DFT results

formula	symmetry	system	theory	remark	result	lab value
Zn₂HgSe₃	P1	with the lattice vectors of Zn₂HgS₃	DD-r2SCANH	-	calculated energy gap 1.48 eV	-
praseodymium oxyselenide	P-3m1	-	HSEsol	-	maximum atom-resolved spin moment 1.900 μB	-
Zn₂HgP₆F₆	C2/m	-	r2SCAN+rVV10	-	effective mass of electrons 0.33 m₀	-
HfIr₆Sn	Cmmm	P4/mmm ordered phase	TASK	-	density of electronic states g(E) within roughly 0.4 eV on either side of the Fermi level 0.681 states/eV per atom	-
RhNiTi₂Al₄	Imm2	-	GGA-PBEsol	-	B0 142 GPa	-
MnRhGa	Pnma	-	SevenNet-l3i5 (machine-learned potential)	not the ground state; without LO-TO splitting	top zone-centre optical mode 259 1/cm	-
Cu₃RuF₇	Cm	-	SevenNet-l3i5 (machine-learned potential)	-	formation energy -1.40 eV atom⁻¹	-
Ag₂IrBr₆	R-3	-	r2SCAN+D3(BJ)	-	calculated energy gap 0.00 eV	-
Sc₂MnAgC	P4/mmm	-	r²SCAN	-	density of electronic states g(E) within roughly 0.4 eV on either side of the Fermi level 0.478 states/eV per atom; maximum atom-resolved spin moment 3.367 μB	-
VGa₂	Fddd	-	r2SCAN+rVV10	-	density of electronic states g(E) within roughly 0.4 eV on either side of the Fermi level 0.667 states/eV per atom	-
PtPdSi₂	P4/mmm	-	PET-OMat-S (machine-learned potential)	-	B0 167 GPa	-
Ti₂GaC	R3m	-1% strain applied along the [1-100] axis	SevenNet-0 (machine-learned potential)	-	strain energy per atom 0.805 meV atom⁻¹; axial stress under uniaxial loading (tensile positive) -1.871 GPa	-
Ag₂InSbSe₄	Aem2	-	GGA-PBEsol	-	effective mass of electrons 0.36 m₀	-
CoCr₂Se₄	C2/m	(001) biaxial strain, ε = +3%	LDA	-	density of electronic states g(E) within roughly 0.2 eV on either side of the Fermi level 0.768 states/eV per atom; spin polarization P close to the Fermi level 17.05 %; maximum atom-resolved spin moment 2.786 μB	-
manganese ditelluride	R-3m	-	rev-vdW-DF2	-	density of electronic states g(E) within roughly 0.2 eV on either side of the Fermi level 0.726 states/eV per atom; spin polarization P close to the Fermi level -17.41 %; maximum atom-resolved spin moment 2.927 μB	MnTe2 (Pa-3): ordered moment = 4.28 μB (for Mn, at 4 K)
Ag₄Au₅Zn	P2/m	+1% strain applied along the [100] axis	HSE	-	density of electronic states g(E) within roughly 0.2 eV on either side of the Fermi level 0.243 states/eV per atom; strain energy per atom 0.880 meV atom⁻¹; axial stress under uniaxial loading (tensile positive) 0.434 GPa	-
cadmium telluride	P6₄22	-	GGA-PBEsol	-	Hill shear modulus 17.18 GPa; Young's modulus (Voigt–Reuss–Hill average) 45.95 GPa; elastic constant C11 65.67 GPa; elastic constant C12 31.64 GPa; elastic constant C13 39.63 GPa; elastic constant C33 73.85 GPa	CdTe (F-43m): shear modulus = 14 GPa (polycrystal, 298 K); CdTe (zincblende, F-43m): Young's modulus = 37 GPa
HfTiAu2	C2/m	+2.4% uniaxial strain along [100]	GGA-PBEsol	-	volume per atom 17.8 Å³ per atom	-
ZnIn2O4	-	sheet	MACE-MPA-0 (machine-learned potential)	-	mean 2D Young's modulus 132.7 N/m	-
FePd₄Au	Pmmm	up-up-down-down spin configuration	r²SCAN	-	maximum atom-resolved spin moment 3.543 μB; relative energy ΔE (FM start = 0) 80.34 meV per Fe atom	-
Ba₂CoB₂O₆	R-3m	-	r²SCAN	-	volume per atom 12.4 Å³ per atom	-
Pb₃MoO₆	C2/m	(001) biaxial strain, ε = -3%	r²SCAN	-	volume per atom 15.1 Å³ per atom	-
KGaSiS4	I-4	-	SevenNet-l3i5 (machine-learned potential)	-	volume per atom 26.1 Å³ per atom	-
NaPrRuH₆	P4₂/mmc	-	GAM	-	volume per atom 11.2 Å³ per atom	-